Mn2FeCr3O8 (R-3m) by r2SCAN+U -> energy of formation -2.2 eV/atom
CrF2 (P-1) by r2SCAN+U -> largest atomic moment 2.92 μB, magnetisation 0.00 T, lead of parallel spins over the best other order -132 meV per magnetic atom; vs measured: CrF2 (P21/c): ordered moment = 3.96 μB (for Cr, 4.2 K)
K3CrMn2P3 (Pmmn) by r²SCAN -> density 3.03 g/cm³, cohesive energy 3.13 eV/atom, states at Fermi level 0.328 per eV per atom
AlCaRbF6 (F-43m) by r²SCAN -> density 3.25 g/cm³, energy above competing phases 34 meV/atom, cohesive energy 5.12 eV/atom
Cu3PtTm2 (R-3m) by r²SCAN -> energy of formation -0.5 eV/atom
RbOH (Amm2) by r2SCAN+rVV10 -> density 3.62 g/cm³, energy above competing phases 34 meV/atom, cohesive energy 3.43 eV/atom; vs measured: RbOH (orthorhombic): density = 3.2 g/cm³ (298 K)
MoHfMn2O6 (R3) by r2SCAN+U -> calculated band gap 1.2 eV
TaRbS3 (Pna21) by r²SCAN -> net moment 0.0 μB/atom
TiNF (Pmmn) by r2SCAN+rVV10 -> density 3.94 g/cm³, energy above competing phases 58 meV/atom, cohesive energy 6.05 eV/atom
FeCl2 (C2/m) by r2SCAN+rVV10 -> volume 21 Å³/atom; vs measured: FeCl2 (R-3m): volume = 21.91 Å³/atom (diffraction)
Al3PSe3 (Amm2) by r²SCAN -> energy of formation -0.9 eV/atom
GeBrCl (C2/m) by HSE06 -> calculated band gap 3.3 eV
VCr4MnS8 (Pm) by r²SCAN -> volume 17 Å³/atom
brucite-type CoO2H2 by r²SCAN -> calculated least direct gap 1.57 eV
KTa2O4F3 (I4/mmm) by r2SCAN+rVV10 -> volume 13 Å³/atom
PdEu2BaO5 (P4/mbm) by GGA-PBEsol -> energy to lift an f electron into the empty bands, in the Hubbard-I limit 7.6 eV
rutile FeF2 (P42/mnm), start: HSE06 by DFT (HSE06) -> band gap of the HSE06 run from which G0W0 starts 3.62 eV
SmIr2Ge2 (P4/nmm) by r²SCAN (remark: 4f moments left out) -> net moment 0.0 μB/atom
VNbCrO6 (P42nm) by r2SCAN+U -> energy of formation -2.6 eV/atom
GaBr3 (P21/c) by HSE06 -> calculated least direct gap 4.51 eV
MnMgLi2F6 (Pc) by GGA-PBE -> calculated least direct gap 3.01 eV
zinc blende BePo by r2SCAN+rVV10 -> volume 25 Å³/atom
AgCuS (Pbcm) by r2SCANh -> net moment 0.0 μB/atom
VO2(R) by r²SCAN -> bulk modulus 242 GPa; vs measured: VO2 (monoclinic M1, P21/c): bulk modulus = 194 GPa (single crystal, 300 K, single-crystal XRD equation of state)